crystal & symmetry & case & experiment & theory & calculated band gap [eV] \\
\hline
FePd$_{4}$Si$_{2}$ & R-3m & cell parameters taken from FeRh$_{4}$Si$_{2}$ & - & PBEsol & 0.00 \\
AgAlS2 & P3m1 & +4.5% shear strain between [1-100] and [0001] & unstrained AgAlS2 (I-42d): band gap 3.19 eV (single crystal, 300 K, thermoreflectance) & HSE06 & 2.83 \\
Al$_{2}$GeO & I-42d & - & - & PBEsol & 0.00 \\
COS & R3m & - & - & rVV10 & 4.39 \\
Ru2CoSi & F-43m & - & - & HSE06 & 0.00 \\
Y$_{3}$AsS$_{3}$ & Cm & cell parameters taken from In$_{3}$AsS$_{3}$ & - & GW (G₀W₀@r²SCAN) & 2.59 \\
Sr2CuO3 & Immm & - & optical gap 1.5 eV (roughly, the absorption edge, at an unstated temperature) & BEEF-vdW & 0.00 \\
HfGeN$_{2}$O & Cc & -1% (001) biaxial strain & - & GW (G₀W₀@r²SCAN) & 4.92 \\